Simulation summary

rhombohedral YCuS2 [No. 166] by revTPSS => hole conductivity effective mass (directional harmonic mean) 0.633 m0
trigonal Ta4Mo2C3 [No. 156], at the lattice parameters of Ta4Cr2C3 by TASK => calculated band gap Eg 0.00 eV
tetragonal Ba2SrAlO [No. 123], at the lattice parameters of Ba2SrInO by hybrid DFT (HSE06) => electronic DOS in a window of about ±0.2 eV centered on the Fermi energy 0.528 states/eV per atom, modulus of rigidity (Hill average) 20.88 GPa, isotropic Young's modulus in the Voigt–Reuss–Hill (VRH) scheme 51.33 GPa, single-crystal elastic constant C11 51.70 GPa, single-crystal elastic constant C12 10.28 GPa, single-crystal elastic constant C13 27.28 GPa
monoclinic La4AgAuSi4 [No. 8] by BEEF-vdW (remark: doubtful: it includes the strain energy of another functional's geometry) => formation enthalpy -0.64 eV atom⁻¹
orthorhombic Pd2AgAuZn [No. 63] by hybrid DFT (HSE06) => calculated band gap Eg 0.00 eV
In2Ga5P6Sb [R3m], +2.25% biaxial strain in the (0001) plane by hybrid DFT (HSE06) => calculated band gap Eg 0.66 eV
tetragonal CoCuAl2 [No. 139] by PET-OMat-S (machine-learned potential) => wavenumber of the lowest-lying optical phonon at the Brillouin zone centre (negative if imaginary) 129.7 1/cm
monoclinic C6H4S4 [No. 14], at a pressure of 1.5 GPa by DFT (LDA) => calculated band gap Eg 1.05 eV
monoclinic MoW5Ir4Ni2 [No. 8], -2.4% equibiaxial strain in (001) by hybrid DFT (HSE06) => calculated band gap Eg 0.00 eV
monoclinic Ba2Au6MgTl5 [No. 6] by DFT (r2SCAN) => avg. NN distance at the Mg site (4 neighbors) 2.789 angstrom
monoclinic C6H18Cl4P2Si [No. 14], at a pressure of 0.5 GPa by rVV10 => mean atomic volume 10.5 Å³/atom [lab value: C6H18Cl4P2Si (P21/c) at ambient pressure: volume = 11.17 Å³/atom (120 K, diffraction)]
trigonal MgCd5O6 [No. 157] by DFT-PBEsol => mass density 6.168 g cm⁻³, nearest-neighbor distance averaged over all atoms 2.096 angstrom, lattice constant a 6.150 angstrom, unit-cell parameter c 5.608 angstrom, avg. NN distance at the Mg site (4 neighbors) 1.984 angstrom
rhombohedral Mg4ZnS5 [No. 160], at the lattice parameters of Mg4ZnSe5 by DFT-PBEsol => compression modulus 31 GPa
trigonal IrCu4Ag [No. 156], +3% strain along [11-20], no Poisson relaxation by AM05 (remark: doubtful: the average over energy may be far from the value at the Fermi level itself, and can even change the other way) => electronic DOS in a window of about ±0.2 eV centered on the Fermi energy 0.559 states/eV per atom
monoclinic Sn2HfCl8 [No. 12] by HSE06+BSE => lowest direct exciton binding energy 0.699 eV, first bright exciton energy EX 3.220 eV, refractive index n at 589 nm with electron-hole interaction 2.341
Pb3Hg2S4Te [R3m], at 4 GPa by DFT-PBEsol => electronic DOS in a window of about ±0.2 eV centered on the Fermi energy 0.107 states/eV per atom
monoclinic Zr4Pt4SnGeSi2 [No. 6], +1.2% uniaxial deformation along [001] by DFT (r2SCAN) => hole conductivity effective mass (directional harmonic mean) 0.440 m0, elastic strain energy 1.647 meV/atom, stress along the uniaxial loading direction (positive for tension) 2.212 GPa
rhombohedral Ge4SSe2Te [No. 160] by DFT (r2SCAN) => lattice constant a 3.949 angstrom, unit-cell parameter c 42.96 angstrom, mass density 5.222 g cm⁻³, nearest-neighbor distance averaged over all atoms 2.645 angstrom
monoclinic TiAu2Ag6 [No. 12] by DFT-PBEsol => mass density 12.12 g cm⁻³, nearest-neighbor distance averaged over all atoms 2.790 angstrom, lattice constant a 12.58 angstrom, b-axis lattice constant 3.985 angstrom, unit-cell parameter c 6.302 angstrom, ∠(a, c) of the conventional cell 109.2 degrees
Co2AgNi2Al5 [Amm2] by PET-OMat-S (machine-learned potential) => compression modulus 148 GPa
tetragonal Pb3Hg2S3Te2 [No. 119] by DFT (r2SCAN) (remark: doubtful) => conduction-band effective mass 0.52 m0
In2GaAlSb4 [R3m] by PET-OMAD-S+D3(BJ) (machine-learned potential) => mean atomic volume 30.5 Å³/atom
triclinic C6F8O4 [No. 2], +1.5% uniaxial deformation along [100] by r2SCAN+D3(BJ) (remark: doubtful) => conduction-band effective mass 5.71 m0
orthorhombic lithium cyanide (LiCN) [No. 62], +2.4% [001]/[010] shear strain by HSE06+BSE => lowest direct exciton binding energy 3.438 eV, first bright exciton energy EX 3.963 eV, refractive index n at 589 nm with electron-hole interaction 1.516